Calculated properties

formula  symmetry  system  functional  remark  result  observed
trigonal ordered MoSe0.25Te1.75  No. 156  -  rev-vdW-DF2  -  calculated electronic band gap 0.46 eV  -
orthorhombic TaOS  No. 65  using the TaOSe cell parameters  DFT-r2SCAN  -  average DOS within approximately ±0.2 eV of the Fermi level 0.426 states/eV per atom  -
LaVO3  Pnma  -  DFT (LDA)  -  net spin moment 0.39 μB/atom  -
tungsten ditelluride (WTe2)  -  two-dimensional structure, in-plane uniaxial ε = +1.6%, ⊥ shortest lattice translation, other dimensions kept constant  HSE06@PBE  -  calculated electronic band gap 1.55 eV  -
zinc-blende ZnS  No. 216  -  rVV10  without LO-TO splitting  highest-frequency Γ mode without LO–TO splitting 260 1/cm  highest zone-centre phonon = 277.5 cm⁻¹ (16 K, Raman scattering)
MgSnSeTe  P-6m2  at 1 GPa  DFT-r2SCAN  -  average DOS within approximately ±0.2 eV of the Fermi level 0.511 states/eV per atom  -
orthorhombic FeNiB (iron nickel boride)  No. 69  uniaxial strain ε = +3% along [001]  DFT-PBE  -  average DOS within approximately ±0.2 eV of the Fermi level 0.830 states/eV per atom; near-E_F spin polarization 0.04 %; maximum atom-resolved spin moment 1.589 Bohr magnetons  -
trigonal sulfur (S)  No. 154  -0.75% isotropic strain within the (0001) plane  rev-vdW-DF2  -  m_h* (harmonic average over directions) 1.485 m0; E_strained − E_unstrained 0.317 meV per atom; avg. in-plane stress (+ = tension) -0.204 GPa  -
tetragonal ordered Hf0.25Zr0.75O2  No. 115  uniaxial strain ε = -1% along [110]  GW (G0W0 from PBE)  -  calculated electronic band gap 5.73 eV  -
wurtzite ZnSe  P63mc  +2.4% biaxial strain in the (10-10) plane, other dimensions held  PBEsol+D3  -  E_strained − E_unstrained 12.49 meV per atom; avg. in-plane stress (+ = tension) 3.411 GPa  -
rhombohedral MgAg4Cd2Sn intermetallic  No. 166  uniaxial strain ε = -1% along [0001]  MACE-MPA-0 (machine-learned potential)  -  cell volume per atom 19.7 A^3/atom  -
tetragonal silicon disulfide  -  -  PBE+D3(BJ)  -  calculated electronic band gap 2.88 eV  -
VTiSi2  Cmmm  +3% uniaxial strain along [001], other dimensions held  MACE-MPA-0 (machine-learned potential)  -  E_strained − E_unstrained 10.40 meV per atom; uniaxial normal stress (compression negative) 7.568 GPa  -
ordered SnSe1.5Te0.5  -  two-dimensional structure  DFT-HSE06  doubtful: the step to a band edge, which was taken from another method's bands, may not hold here  EA 5.27 eV  -
rhombohedral ordered Si0.5Ge0.5  No. 166  -  MACE-MPA-0 (machine-learned potential)  -  lowest zone-center optical phonon frequency (negative if imaginary) 84.60 1/cm  -
rhombohedral Ni3Au3Sn2 intermetallic  No. 166  -1.5% isotropic strain within the (11-20) plane  PET-OMat-S (machine-learned potential)  -  E_strained − E_unstrained 2.289 meV per atom; avg. in-plane stress (+ = tension) -1.504 GPa  -
hexagonal Ca6GaN5 (calcium gallium nitride)  No. 193  -  DFT-PBE  -  calculated density 2.982 g/cm3; average nearest-neighbor distance 2.239 Å; cell length a 6.328 Å; lattice constant c 12.21 Å; mean distance between the calcium site and the 3 closest atoms 2.423 Å  a = 6.277, c = 12.198 Å
orthorhombic nickel germanide  No. 62  +2% equibiaxial strain in (001), other strain components zero  DFT-PBE  -  average nearest-neighbor distance 2.378 Å; d_min(Ni–first shell) 2.378 Å; longest Ni–X distance (X = first-shell neighbor) 2.856 Å  -
Ga4As3Bi  Pmm2  -  CHGNet 0.3.0 (machine-learned potential)  without LO-TO splitting  highest-frequency Γ mode without LO–TO splitting 171 1/cm  -
BeAl  P-6m2  at 12 GPa  DFT-PBEsol  -  average DOS within approximately ±0.2 eV of the Fermi level 0.380 states/eV per atom; average Fermi velocity 11.46 10⁵ m/s  -
monoclinic ScLuTa2O8 (scandium lutetium tantalum oxide)  No. 3  -  DFT-PBE  doubtful  m_h* (harmonic average over directions) 2.829 m0  -
tetragonal BaCoPtAs2 (barium cobalt platinum arsenide)  No. 119  using the BaCoNiAs2 cell parameters  DFT-PBEsol  -  average nearest-neighbor distance 2.580 Å; mean distance between the platinum site and the 4 closest atoms 2.405 Å  -
trigonal La3YO6 (lanthanum yttrium oxide)  No. 156  +1% isotropic strain within the (0001) plane  DFT-r2SCAN  -  electron effective mass m* 1.18 m0  -
rhombohedral GaAl6N7 (gallium aluminum nitride)  No. 160  +1.5% isotropic strain within the (0001) plane  r2SCAN+D3(BJ)  -  m_h* (harmonic average over directions) 0.753 m0  -